According to MACE-MPA-0 (machine-learned potential), Ge2Si2N4SO (Cm) has a transverse speed of sound in a polycrystal of 4.486 km/s and an elastic Debye temperature of 621.1 K.
According to SCAN, intermetallic PtAg (P4/mmm) (remark: doubtful) has a density of states within about 0.4 eV of the Fermi level of 0.687 states/eV per atom.
According to DFT-LDA, the cadmium lead selenide CdPbSe2 (P4/mmm) has a density of states within about 0.4 eV of the Fermi level of 0.177 states/eV per atom.
According to SCAN, a sheet of As2Se3 (C2/m) (3L) has an electron affinity of 4.51 eV.
At the DFT (PBE) level, the (100) surface of FeCoPd (I4mm) (7.2 Å film) shows a mean distance to the nearest neighbour of 2.422 Å, a distance between the film's outermost nuclei of 5.750 Å and a shortest distance between two atoms of 2.270 Å.
According to HSE06@PBE, neutral antisite aluminum on the gallium sublattice (next to 3 As and 1 P) in ordered Al0.6Ga0.4P0.6As0.4 (Cm) (30-site supercell) (remark: doubtful) has a calculated widest gap near the Fermi level of 1.961 eV.
According to DFT (PBEsol), a gold substitutional (site 2 of 2) in 4H-Ag (doped with 25% gold) (remark: doubtful) has a density of states within about 0.4 eV of the Fermi level of 0.272 states/eV per atom.
According to GFN1-xTB (tight binding), InGa5P5As (P1) has a volume of 23.9 Å³ per atom.
At the DFT (PBE) level, ordered In0.8Al0.2P0.8Sb0.2(010) surface (Cm) (4.2 Å thick film) shows a surface energy of 0.43 J/m².
At the DFT (PBEsol) level, the barium lanthanum arsenide Ba3LaAs2 (Immm) shows a volume of 33.5 Å³ per atom.
At the SevenNet-l3i5 (machine-learned potential) level, tin at the germanium position (next to 1 Ge and 3 Si) in ordered Ge1.5Si1.5C (P3m1) (substituted fraction x = 1/12) (remark: doubtful: it relaxed to a cell whose proportions differ from the given one's by over 8%) shows a substitution energy of 0.69 eV.
At the HSEsol level, the (010) facet of titanium chromium nitride Ti2CrN3 (Immm) (8.3 Å thick film) shows a largest spin moment on one atom of 2.703 μB.
According to DFT (PBE), ordered In0.5Ga0.5Sb(11-20) surface (P3m1) (11.1 Å thick film) (remark: doubtful: it includes the strain energy of another functional's geometry) has a surface energy of 0.30 J/m².
According to DFT-LDA, TiAlO3 (R3c) has a formation energy of -3.21 eV per atom.
According to DFT (PBE), the (001) facet of tungsten molybdenum silicide WMo2Si6 (C222) (13.2 Å thick film) has a work function of 4.17 eV.
According to r2SCAN meta-GGA, a sheet of α-SnSe (Pnma) (2 layers) has an ionization energy of 4.52 eV. In experiments on SnSe (orthorhombic (GeS-type, Pnma)), the ionisation energy is 4.92 eV ((100) face, XPS secondary cut-off).
At the DFT (PBE) level, a neutral Si vacancy (site 4 of 5) in GeSi5N8 (Pm) (28-atom cell) shows a mean outward shift of the defect site's first shell of neighbours of 0.083 Å and a largest shift of a host atom of 0.148 Å.
At the PET-OMat-S (machine-learned potential) level, the (100) surface of CeCuSb2 (P4/nmm) (4.3 Å film) shows a surface energy of 0.59 J/m².
According to MACE-MPA-0 (machine-learned potential), Ti2AgZn (P4/mmm) has a volume of 16.5 Å³ per atom.
According to AM05, TaNbW2C4 (P3m1) has a density of states within about 0.4 eV of the Fermi level of 0.355 states/eV per atom.
At the DFT (PBEsol) level, the (010) facet of iron nickel boride FeNiB2 (P21/m) (6.0 Å thick film) shows a work function of 5.34 eV.
According to DFT (PBE), the (11-20) surface of In2NP (P3m1) (7.8 Å film) has a surface energy of 0.38 J/m².
At the DFT-LDA level, intermetallic CoAuCuIn (F-43m) (remark: doubtful) shows a spin polarisation near the Fermi level of -6.71 % and a largest spin moment on one atom of 0.143 μB.
According to HSE06 hybrid DFT, a sheet of ordered SnS0.25Se1.75 (remark: doubtful) has an electron affinity of 5.16 eV.
At the DFT (PBEsol) level, intermetallic FePd(10-10) surface (P63/mmc) (6.9 Å thick film) shows a density of states within about 0.2 eV of the Fermi level of 0.841 states/eV per atom, a spin polarisation near the Fermi level of -65.14 % and a largest spin moment on one atom of 3.012 μB.
At the DFT-LDA level, a neutral missing silicon atom (next to 4 Ni) in cobalt nickel silicide CoNi3Si8 (Pmmm) (24-atom supercell, elemental reference states) (remark: doubtful: it includes the strain energy of another functional's geometry) shows a formation energy of 1.68 eV.
According to PBE+D3(BJ), a sheet of ordered Hf0.25Zr0.75Se2 (P-3m1) (2L) has an electron affinity of 5.20 eV.
At the DFT (PBEsol) level, the (111) facet of awaruite (FeNi3) (6.0 Å thick film) shows a density of states within about 0.2 eV of the Fermi level of 0.913 states/eV per atom, a spin polarisation near the Fermi level of -65.82 % and a largest spin moment on one atom of 2.952 μB.
At the HSE06 hybrid DFT level, a sheet of YKF2I2 (R3m) (1 layer thick) shows a calculated band gap of 0.00 eV.
According to DFT (PBEsol), ZnMgGeO4 (Imma) has a volume of 10.3 Å³ per atom.
According to rev-vdW-DF2, Ba substituting for Ca in CaPtSi3 (I4mm) (1 in 5) (remark: doubtful: it includes the strain energy of another functional's geometry) has a substitution energy of 0.15 eV.
According to DFT-LDA, the niobium vanadium oxide NbVO4 (F222) (remark: doubtful: the cell and its end members may not have kept one structure) has an energy of mixing from NbO2 and VO2 in the I41/amd structure of -3.574 meV/atom.